First-principles data

r²SCAN predicts that Ag2SeO4 (silver selenate) in Pnma has a formation energy of -0.5 eV/atom. Measurements on Ag2SeO4 (Fddd) find a formation enthalpy of -420.5 kJ/mol (298 K). r²SCAN predicts that Sr2Ru2O7 in Fd-3m has a highest magnetic moment on any atom of 1.43 Bohr magnetons, a magnetization of 0.01 T, a Fermi-level spin polarization magnitude of 61 % and a lowest energy among non-FM spin configurations, referenced to FM of -93 meV per magnetic atom. r2SCAN+U predicts that MgPdV2O6 in P1 (remark: the magnetic order is undecided) has a net magnetization of 0.0 μB/atom. r²SCAN gives a (201)-oriented Cs3SI surface in Pnma a surface energy γ of 0.1 J/m2. r²SCAN gives BaSnRuO5 in R-3m an average volume per atom of 13 Å3/atom. r²SCAN gives SrSn2Sb2As4 in P3m1 a shear modulus of 31 GPa and a Young's modulus of 75 GPa. r²SCAN gives olivine MnFeSiO4 a calculated density of 4.33 g/cm^3, an E_compound − E_competing phases of 65 meV/atom and a cohesion energy of 5.62 eV/atom. When it is measured, the density is 4.249 g/cm³ (olivine, 298 K, X-ray diffraction). r²SCAN predicts that Mn9CoGe4 in I222 has a highest magnetic moment on any atom of 3.73 Bohr magnetons, a magnetization of 0.09 T, a Fermi-level spin polarization magnitude of 3 % and a lowest energy among non-FM spin configurations, referenced to FM of -93 meV per magnetic atom. r²SCAN predicts that Fe3NS2 in Cmc21 has a formation energy of -0.4 eV/atom. r²SCAN predicts that CoGaGe2 in R-3m has an average volume per atom of 16 Å3/atom. r²SCAN predicts that Zr5GaBi in P-6 (no spin) has a formation energy of -0.4 eV/atom. HSE06 gives Ra2SiO4 in Pnma a net magnetization of 0.0 μB/atom. r2SCAN+U gives a (110)-oriented Mn4Al2B4O12Te surface in I-42m (remark: may be polar) a surface energy γ of 1.1 J/m2. r²SCAN gives Sc3AlCrN5 in Cm a net magnetization of 0.0 μB/atom. r2SCAN+rVV10 gives CuCoAuSe3 in R3m a net magnetization of 0.0 μB/atom. r²SCAN predicts that ZnNbN in Cm has an average volume per atom of 12 Å3/atom. r2SCAN+rVV10 predicts that the (0001) surface of SbAs in R-3m has a surface energy γ of 0.2 J/m2. r²SCAN predicts that VCo2Ni6Si2 in Immm has a net magnetization of 0.0 μB/atom. r²SCAN gives MgHfZn2 in P3m1 a formation energy of -0.1 eV/atom. r2SCAN+U gives CoGaGeO5 in Cc an average volume per atom of 9 Å3/atom. r²SCAN gives ThC in P-62m an average volume per atom of 19 Å3/atom. Measurements on ThC (Fm-3m) find a volume of 24.46 Å³/atom (diffraction). r2SCAN+rVV10 predicts that CoHfS3 in P21/m has a highest magnetic moment on any atom of 2.14 Bohr magnetons and a magnetization of 0.00 T. HSEsol gives Ag2MgSiSe4 in I-4 a formation energy of -0.6 eV/atom. r2SCAN+rVV10 predicts that GeV2S7 in P-3m1 has an average volume per atom of 18 Å3/atom.